Simulation summary

## Hf3NiPt2AlSnSb in No. 44
r2SCAN results
bulk modulus: 147 GPa

## Tl4AgNb3O14 in No. 166
r2SCAN results
bulk modulus: 153 GPa

## Pt5Cd3 in No. 139
r2SCAN results
bulk modulus: 181 GPa

## Hf3Sn2C2 in No. 166
r2SCAN results
bulk modulus: 140 GPa

## YHfN2 in R-3m
r2SCAN results
bulk modulus: 223 GPa

## ordered Mg0.5Zn4.5InTe6 in No. 160
r2SCAN results
bulk modulus: 45 GPa

## LiTa2B6 in No. 191
r2SCAN results
bulk modulus: 259 GPa

## ordered InSb0.5As0.5 in No. 19
r2SCAN+rVV10 results
bulk modulus: 27 GPa

## NaGaO2 in Pna21
r2SCAN+rVV10 results
bulk modulus: 83 GPa

## Hf2MnCo3 in No. 166
r2SCAN results
bulk modulus: 162 GPa

## BiW2Se2S2BrCl2 in No. 1
r2SCAN results
bulk modulus: 23 GPa

## LiBiCuSbS4 in No. 31
r2SCAN+D4 results
bulk modulus: 47 GPa

## cubic Na2MoO4
r2SCAN results
bulk modulus: 60 GPa

## Sm3Y2Pt2Pb in No. 121
r2SCAN results
bulk modulus: 65 GPa

## Bi2O2S in No. 58
r2SCAN results
bulk modulus: 57 GPa

## ordered Mg0.8Zn0.2Se in No. 160
r2SCAN+rVV10 results
bulk modulus: 53 GPa

## Ta2V2C3 in No. 12
r2SCAN results
bulk modulus: 248 GPa

## Cs2Hf2O5 in No. 12
r2SCAN+rVV10 results
bulk modulus: 64 GPa

## Y5Co3 in Cmcm
r2SCAN results
bulk modulus: 49 GPa

## Ca2Mg2RuO2 in I4/mmm
r2SCAN+rVV10 results
bulk modulus: 103 GPa

## P15S2 in No. 1
r2SCAN+rVV10 results
bulk modulus: 30 GPa

## NiP in No. 36
r2SCAN results
bulk modulus: 167 GPa

## PdTe2 in No. 205
r2SCAN results
bulk modulus: 76 GPa
expt.: PdTe2 (trigonal layered CdI2-type, P-3m1): bulk modulus 59 GPa (powder, 300 K, high-pressure XRD)

## Gd2FeN3 in No. 71
r2SCAN results
bulk modulus: 178 GPa